{"compound": "NaI", "space_group": "Fm-3m", "experiment": "static permittivity 7.28 (298 K)", "method": "PBE+D3", "low-frequency dielectric constant": 6.8}
{"compound": "SrGa2S4", "space_group": "Fddd, No. 70", "experiment": "band gap 4.4 eV (orthorhombic)", "method": "SCAN", "calculated band gap [eV]": 3.21}
{"compound": "bismuthinite (Bi2S3)", "experiment": "formation enthalpy -143.1 kJ/mol (orthorhombic, 298 K)", "method": "BEEF-vdW", "ΔHf [eV atom⁻¹]": -0.38}
{"compound": "antifluorite Rb2O", "experiment": "volume 25.52 Å³/atom (diffraction)", "method": "PBE", "average volume per atom [Å³ per atom]": 27.0}
{"compound": "inverse Heusler Fe2CoSi", "method": "rev-vdW-DF2", "ΔHf [eV atom⁻¹]": -0.35}
{"compound": "HoIr", "space_group": "Pm-3m, No. 221", "method": "MS2", "remark": "4f moments left out", "spin moment at the Ir site [μB]": 0.00}
{"compound": "YBCO (Ba2YCu3O7)", "experiment": "bulk modulus 103 GPa (oxygen-deficient O7-δ, high-pressure X-ray diffraction)", "method": "rVV10, Reuss's bound, as under hydrostatic pressure", "bulk modulus K [GPa]": 114}
{"compound": "C15 GdRh2", "experiment": "formation enthalpy -196.2 kJ/mol (powder, direct synthesis calorimetry)", "method": "vdW-DF3-opt2", "ΔHf [eV atom⁻¹]": -0.73}
{"compound": "CoSb2O6", "space_group": "P42/mnm, No. 136", "method": "revPBE", "compressional wave velocity vp [km s⁻¹]": 6.53, "transverse sound speed cT [km s⁻¹]": 3.62, "characteristic Debye temperature Θ [K]": 516}
{"compound": "B2 CoAl", "space_group": "Pm-3m", "method": "HSE06+D3", "remark": "in its own antiferromagnetic order", "magnetic moment [μB/atom]": 0.00}
{"compound": "rhombohedral perovskite CsGeBr3", "system": "using the r2SCAN-rVV10 relaxed structure", "method": "G0W0@HSE06", "calculated band gap [eV]": 2.36}
{"compound": "HgTe", "space_group": "F-43m", "experiment": "zone-centre TO phonon 14.63 meV (zinc blende, 290 K, neutron scattering)", "method": "vdW-DF2", "transverse optical phonon frequency at the Γ point [cm^-1]": 81.5}